| crystal | space group | system | theory | remark | result | experiment |
|---|---|---|---|---|---|---|
| MgPd7As2Te2 | I4/mmm | S substituting for Te, 1 in 4 | PBEsol | - | average DOS within approximately ±0.4 eV of the Fermi level 0.416 states/eV per atom | - |
| hexagonal Ag3Sb | P6_3/mmc, #194 | - | LDA | - | average DOS within approximately ±0.4 eV of the Fermi level 0.288 states/eV per atom | - |
| Ba3HfFe2O9 | P-3m1 | neutral Fe vacancy, 30-atom cell, from the pure elements | PBEsol | - | defect formation enthalpy ΔH_f 6.1 eV | - |
| orthorhombic La2AuCu | Pmn2_1, #31 | - | SevenNet-l3i5 (machine-learned potential) | - | incompressibility 56 GPa | - |
| MgBeSe2 | Cm | (010) surface, 5.8 Å film | r2SCAN | - | IP 6.2 eV | - |
| trigonal ordered Hf0.5Zr1.5SnN | P3m1, #156 | - | HSE06 | doubtful | average DOS within approximately ±0.4 eV of the Fermi level 0.408 states/eV per atom | - |
| monoclinic Ti7MoCN3 | Cm, #8 | neutral interstitial molybdenum, 36-atom cell, chemical potentials of the pure elements | LDA | doubtful: it includes the strain energy of another functional's geometry | defect formation enthalpy ΔH_f 3.1 eV | - |
| monoclinic GeB2O3F2 | Cm, #8 | - | r²SCAN+rVV10 | - | cell volume per atom 10 Å^3/atom | - |
| monoclinic hafnia | C2/m, #12 | - | HSE06 | - | theoretical minimum direct energy gap 6.628 eV | HfO2 (monoclinic, P21/c): smallest direct gap 5.61 eV (powder, 300 K, diffuse reflectance) |
| orthorhombic CoNiSi | Pnma, #62 | (1 1 0) surface plane, film thickness 7.3 Å | HSE03 | - | magnetization M 0.6 μB per atom | - |
| TiVO4 | C2/m | - | PBEsol+DMFT | - | maximum PM-phase persistent d-shell moment 0.977 μ_B; largest instantaneous d-shell moment m_inst 1.583 μ_B | - |
| hexagonal Zr3TiWSi3 | P-6c2, #188 | substitutional niobium impurity at the titanium site, 1 out of 4 | r2SCAN | - | lattice parameter a 7.763 Å; c 5.287 Å; ⟨d⟩ from the doped site to its 8 NNs 2.711 Å; volumetric strain based on volume per atom 0.284 % | - |
| tetragonal HgP2 | P4_32_12, #96 | (0 0 1) surface plane, film thickness 19.6 Å | PBEsol | - | conduction band minimum below the vacuum level 3.6 eV | - |
| pseudobrookite-type magnesium dititanate | - | substitutional ruthenium impurity at the titanium site, 1 out of 12 | PBEsol | doubtful: two programs disagree under PBEsol | largest atomic spin magnetic moment 1.124 μ_B | - |
| ZrPd14Bi | P4/mmm | - | r²SCAN+SOC | - | average DOS within approximately ±0.4 eV of the Fermi level 0.934 states/eV per atom | - |
| rhombohedral Ag3VS3Se | R3m, #160 | - | SCAN | doubtful | electron effective mass m* 4.10 m₀ | - |
| monoclinic hafnium digermanide | C2/c, #15 | substitutional aluminum impurity at the germanium site (6-fold site), 1 out of 20 | r2SCAN | - | lattice parameter a 3.780 Å; lattice constant b 15.00 Å; c 3.761 Å; ⟨d⟩ from the doped site to its 6 NNs 2.706 Å; volumetric strain based on volume per atom -0.136 % | - |
| monoclinic Y2Cr2CSi2 | C2/m, #12 | - | PBEsol | - | incompressibility 144 GPa | - |
| trigonal YCu2As2 | P-3m1, #164 | neutral vacancy on the yttrium sublattice, 30-atom cell, chemical potentials of the pure elements | HSE06 | doubtful: it includes the strain energy of another functional's geometry | defect formation enthalpy ΔH_f 5.8 eV | - |
| Cu2MoSe4 | I-42m | sheet, 1 layer | HSE06 | - | conduction band minimum below the vacuum level 4.2 eV | - |
| rhombohedral Rb3K2CuAsP | R3m, #160 | - | PBEsol | doubtful | mean electronic dielectric constant ε_∞ 6.348; long-wavelength index of refraction (isotropic average) 2.519 | - |
| tetragonal Ru2PtGa3 | P4/mmm, #123 | substitutional manganese impurity at the ruthenium site, 1 out of 8 | MACE-MPA-0 (machine-learned potential) | - | ΔE_sub 0.4 eV | - |
| tetragonal Ca2Ir3AuGe4 | P-4m2, #115 | neutral vacancy on the gold sublattice, 40-atom cell, chemical potentials of the pure elements | LDA | doubtful: it includes the strain energy of another functional's geometry | defect formation enthalpy ΔH_f 0.3 eV | - |
| cubic IrRhZnSi | F-43m, #216 | (1 1 0) surface plane, film thickness 4.2 Å | r²SCAN+D3(BJ)+SOC | - | surface energy 2.0 J/m2 | - |